Computed values

Crystal  Symmetry  Case  Functional  Remark  Result  observed
rhombohedral Ag1 Cl1  No. 160  cadmium substituting for silver (CdAg) (site 1 of 4), 1 of 16 replaced  GFN1-xTB (tight binding)  -  calculated widest gap near the Fermi level 2.571 eV; calculated gap between filled and empty levels 0.000 eV  undoped Ag1 Cl1 (rock-salt, Fm-3m): band gap 3.2 eV (300 K, indirect)
alpha-OsP4  No. 14  -  HSE  -  calculated widest gap near the Fermi level 1.320 eV; calculated gap between filled and empty levels 1.320 eV  band gap 0.4 eV (r, CdP4 type, powder, 300 to 500 K, thermal gap, twice the resistivity activation energy, resistivity vs temperature)
chalcopyrite CuInSe2  I-42d  -  revM06  -  calculated widest gap near the Fermi level 2.346 eV; calculated gap between filled and empty levels 2.346 eV  band gap 1.04 eV (chalcopyrite)
orthorhombic Mo3 S4 Se4 W1  No. 25  -  TPSSh  -  calculated widest gap near the Fermi level 1.288 eV; calculated gap between filled and empty levels 1.288 eV  -
orthorhombic S1 Se3 W2  No. 44  neutral vacant selenium site (VSe) (site 3 of 3), periodic cell with 24 atoms  HSE  -  calculated widest gap near the Fermi level 1.104 eV; calculated gap between filled and empty levels 1.104 eV  -
rhombohedral Al3 As3 In1 P1  No. 160  -  r2SCAN+D3(BJ)-ATM  -  calculated widest gap near the Fermi level 1.772 eV; calculated gap between filled and empty levels 1.772 eV  -
monoclinic Cd1 In1 Li1 Se3  No. 8  chlorine substituting for selenium (ClSe) (next to 1 Cd, 2 In and 1 Li), 1 of 18 replaced  GGA-PBEsol  -  calculated widest gap near the Fermi level 0.993 eV; calculated gap between filled and empty levels 0.000 eV  -
rhombohedral Be3 Te7 Zn4  No. 160  neutral vacant beryllium site (VBe) (site 2 of 3), periodic cell with 42 atoms  HSE  doubtful: the moment doesn't fit the electron count, so bands are partly filled on this k-mesh  calculated widest gap near the Fermi level 2.385 eV; calculated gap between filled and empty levels 0.000 eV; net spin moment of the cell 0.999 μB; largest spin moment on one atom 0.342 μB  -
tetragonal Ba1 Mo1 O4  No. 141  -  GGA-PBEsol  -  calculated widest gap near the Fermi level 3.925 eV; calculated gap between filled and empty levels 3.925 eV  Ba1 Mo1 O4 (scheelite, I41/a): optical gap 4.5 eV (powder, ball-milled 5 h at 500 rpm, crystallite size 24 nm, UV-Vis absorption)
orthorhombic Mg1 Ra2 Sb2  No. 72  barium substituting for radium (BaRa), 1 of 12 replaced  r²SCAN  -  calculated widest gap near the Fermi level 1.071 eV; calculated gap between filled and empty levels 1.071 eV  -
tetragonal Br1 Li1  No. 136  -  DFT-LDA  -  calculated widest gap near the Fermi level 4.593 eV; calculated gap between filled and empty levels 4.593 eV  Br1 Li1 (Fm-3m): optical gap 7.2 eV (lowest absorption peak)
Al2O3  Pbcn  Ge substituting for O (site 1 of 2), 1 in 24  HSE  -  calculated widest gap near the Fermi level 1.810 eV; calculated gap between filled and empty levels 1.698 eV  undoped Al2O3 (phase not stated): band gap 8.9 eV